Computed values

Within PET-OMat-S (machine-learned potential), HfMoS₄ in No. 115 is found to have an E_form of -0.70 eV atom⁻¹. chalcopyrite silver aluminum selenide in No. 122 ((110) biaxial strain, ε = -3%) was studied in PBE+D3(BJ), where its volume per atom equals 23.8 Å³ per atom. Measurements on unstrained AgAlSe2 (I-42d) find a volume of 23.83 Å³/atom (diffraction). Within LDA, a sheet of WSe2 (+1.5% uniaxial strain in its plane, at right angles to a shortest lattice vector) is found to have an electron work function of 5.08 eV. Mn6SiSnC2 in P4/mmm (+2.4% biaxial strain in the (001) plane, other dimensions held) was studied in PBEsol, where its density of states N(E) averaged over approximately E_F ± 0.2 eV equals 0.751 states/eV per atom, its spin polarization P close to the Fermi level equals -36.44 %, its largest atomic spin magnetic moment equals 1.078 μ_B and its mean in-plane stress σ_∥ (positive = tensile) equals 12.90 GPa.